According to DFT-PBEsol, K2NaLiSe2 (space group P-4m2) has a V/N of 26.3 Å³ per atom.
According to optPBE-vdW, chalcopyrite zinc tin diarsenide (space group I-42d, tetragonal) (+1% biaxial strain in the (001) plane) has a V/N of 27.0 Å³ per atom. Experimentally, unstrained ZnSnAs2 (I-42d) has a volume of 25.04 Å³/atom (diffraction).
At the DFT-r2SCAN level, CaBiS2Br (space group C2/m) (remark: without LO-TO splitting) shows an ω_max(Γ) of 301 cm-1.
At the DFT-HSE06 level, HfMoSi2C4 (space group P3m1) shows a V/N of 12.2 Å³ per atom.
At the BEEF-vdW level, Li2HfP2 (space group P-3m1) shows a C33 of 122.3 GPa, a C44 of 43.88 GPa, a Voigt-Reuss-Hill Poisson ratio ν_VRH of 0.242, a polycrystalline longitudinal elastic wave velocity vl of 5.134 km s⁻¹, a speed of sound (shear waves, polycrystal) of 2.994 km s⁻¹ and a Debye temperature ΘD from the average sound velocity of 387.4 K.
At the OFR2 level, Mg2CdZnSeS3 (space group Pm) shows an effective mass of electrons of 0.21 m_0.
According to BEEF-vdW, Hf3Zn2Ga (space group P-3m1) has a DOS within ~0.2 eV of EF of 0.668 states/eV per atom.
At the DFT-HSE06 level, SnGe4Se4Te (space group R3m, rhombohedral) (-0.75% biaxial strain in the (0001) plane) shows a theoretical bandgap of 0.29 eV.